SrCa2N2 (P-3m1); DD-RSH-CAM; theoretical direct gap E_g,dir: 3.146 eV
MgO2 (Pa-3), -4.5% biaxial strain in the (001) plane, other dimensions held; DFT-HSE06; theoretical direct gap E_g,dir: 7.009 eV; energy difference ΔE with respect to the unstrained lattice: 46.68 meV per atom; average in-plane normal stress (+ tensile, − compressive): -19.67 GPa [measured: MgO2 (Pa-3): optical gap 4.41 eV (nanostructure, UV-Vis absorption)]
MgCd2Be2Te5 (I-4m2), +1.12% shear strain between [001] and [110]; DFT-HSE06; theoretical direct gap E_g,dir: 2.454 eV
ordered Hf0.5Ti0.5GeO4 (Pmmm, No. 47); GW (G0W0 from PBEsol); theoretical direct gap E_g,dir: 3.055 eV
BeCN2 (I-4m2, No. 119), -1% uniaxial strain along [001]; DFT-HSE06; theoretical direct gap E_g,dir: 5.579 eV
TiSi2C3 (P3m1, No. 156), at 10 GPa; DFT-r2SCAN; theoretical direct gap E_g,dir: 1.498 eV
AgSnGaF6 (P312, No. 149), -2% biaxial strain in the (11-20) plane; GLLB-SC; theoretical direct gap E_g,dir: 5.170 eV
zinc-blende BeO, -3% biaxial strain in the (001) plane; DD-r2SCANH; theoretical direct gap E_g,dir: 11.78 eV [measured: unstrained BeO (wurtzite, P63mc): band gap 10.6 eV]
CaMgS2 (Cmcm, No. 63); DFT-HSE06; theoretical direct gap E_g,dir: 4.065 eV
MgGeSe2 (R-3m, No. 166); DFT-HSE06; theoretical direct gap E_g,dir: 1.544 eV
Ga2AlAsSb2 (Imm2); WC; theoretical direct gap E_g,dir: 0.497 eV
Ba2InO3Br (P4/nmm, No. 129); DFT-HSE06; theoretical direct gap E_g,dir: 3.804 eV